Calculated properties

Compound	Symmetry	System	Theory	Remark	Result	lab value
tetragonal AgAu4Sr2Zn3	P-4m2	neutral V_Zn center (4-fold site), 30-atom cell, from the pure elements	r2SCAN+SOC	doubtful: it includes the strain energy of another functional's geometry	defect formation energy 0.79 eV	-
hexagonal MnSn(10-11) surface	P6/mmm	4.2 Å film	r2SCAN	-	mean distance to the nearest neighbour 2.695 Å; distance between the film's outermost nuclei 3.123 Å; shortest distance between two atoms 2.666 Å	-
orthorhombic GeS2 (germanium disulfide)	Fdd2	Sn_Ge center (site 1 of 2), 1 in 12	HSE06	doubtful: two programs disagree under PBEsol	lattice constant a 10.98 Å; lattice constant c 8.310 Å; change in volume per atom 1.240 %	-
L21 Co2SiTi(110) surface	-	8.0 Å film	PBEsol	-	surface energy 2.11 J/m²	-
ZrTi3C2S2	P3m1	neutral C vacancy (next to 6 Ti), 32-atom cell	LDA	-	density of states within about 0.4 eV of the Fermi level 0.440 states/eV per atom	-
tetragonal Pb3SSe4Sn2	I4/mmm	-	PBEsol	-	bulk modulus 56 GPa	-
CaF2	Fm-3m	-	HLE16	doubtful	hole mass (harmonic mean over directions) 2.599 m_e	-
MgCd6Se3Te4	R3m	In substituting for Cd (site 5 of 6), 1 in 18	LDA	doubtful: it includes the strain energy of another functional's geometry	substitution energy 0.60 eV	-
tetragonal Al2Ga2Mg(100) surface	I4/mmm	10.3 Å film	r2SCAN	-	mean distance to the nearest neighbour 2.613 Å; distance between the film's outermost nuclei 8.598 Å; shortest distance between two atoms 2.385 Å	-
tetragonal TiV	P4/nmm	Zr_Ti center, 1 in 16	HSE03	-	density of states within about 0.4 eV of the Fermi level 1.089 states/eV per atom	-
Sc4CNO2	I4/mmm	(100) surface, 4.5 Å film	HSE06	doubtful: it includes the strain energy of another functional's geometry	surface energy 1.24 J/m²	-
orthorhombic AlBP2	Pmn21	-	r2SCAN	-	computed smallest direct gap 0.877 eV	-
rhombohedral Ag2Ca4GaZn(11-20) surface	R-3m	7.7 Å film	r2SCAN	-	work function 3.13 eV	-
monoclinic Te3TiZr	P21/m	-	r2SCAN	-	density of states within about 0.2 eV of the Fermi level 0.478 states/eV per atom	-
monoclinic LuO6Sr2W	C2/m	neutral O_i center, 30-atom cell	HSE06	-	density of states within about 0.4 eV of the Fermi level 0.166 states/eV per atom	-
orthorhombic ordered SnS0.5Se1.5	Pmn21	neutral Se_S center, 24-atom cell, from the pure elements	PET-MAD-S 1.6+D3(BJ) (machine-learned potential)	-	defect formation energy 0.21 eV	-
orthorhombic Al2O5Si	Cmcm	-	DD-r2SCANH	-	computed band gap 9.73 eV	Al2O5Si (Pnma): band gap = 9.1 eV (single crystal, XPS valence edge plus core-level electron energy loss onset)
tetragonal ordered InSb2O4Br0.5Cl0.5	I4/mmm	-	PBEsol	-	energy of formation -1.44 eV per atom	-
tetragonal Ag2GeTe4Zn	I-4	vanadium incorporated on the Ge sublattice, 1 in 4	r2SCAN	-	substitution energy -0.24 eV	-
trigonal PtS8SnTi2	P3m1	neutral Pt_Ti center (site 1 of 2), 36-atom cell, from the pure elements	LDA	doubtful: it includes the strain energy of another functional's geometry	defect formation energy 3.46 eV	-
orthorhombic ordered Sn0.5Ge0.5Te	Pmc21	free-standing 2D crystal, 1 layer	rVV10	doubtful	ionization potential 4.34 eV	-
monoclinic CrP2 (chromium diphosphide)	C2/m	(100) face, 10.6 Å film	MS1	doubtful: it includes the strain energy of another functional's geometry	surface energy 1.54 J/m²	-
Gd3Cu3Sb4	I-43d	Sn substituting for Sb, 1 in 16	r2SCAN	-	substitution energy 0.89 eV	-
tetragonal Cl2I2K2Mg	I4/mmm	-	SCAN+rVV10	-	computed widest gap near the Fermi level 4.282 eV; computed gap between filled and empty levels 4.282 eV	-
monoclinic Cl4Hf2STe3	Cm	-	r2SCAN+D3(BJ)	-	mean electron mass 0.41 electron masses	-
antiperovskite InLa3O	Pm-3m	neutral V_La center, 40-atom cell	AM05	-	density of states within about 0.4 eV of the Fermi level 0.714 states/eV per atom	-
tetragonal AgAl3Cu	I4mm	neutral V_Ag center, 45-atom cell	LDA	doubtful	density of states within about 0.4 eV of the Fermi level 0.344 states/eV per atom	-
tetragonal Ag3Cu(110) surface	P4/mmm	4.0 Å film	PBEsol	-	surface energy 1.22 J/m²	-
orthorhombic Ag3AsS4 (silver thioarsenate)	Pmn21	-	HISS	-	computed band gap 2.17 eV	-
trigonal ordered TaW0.5Mo0.5S4	P3m1	-	v2-sregTM	-	density of states within about 0.4 eV of the Fermi level 0.326 states/eV per atom	-
rhombohedral Al7Y3Zn2	R-3m	neutral Zn_Al center (6-fold site), 48-atom cell, from the pure elements	r2SCAN	-	defect formation energy -0.02 eV	-
tetragonal CrIn2O6	I-42m	-	HSE06	-	median energy of the optical transitions 6.760 eV	-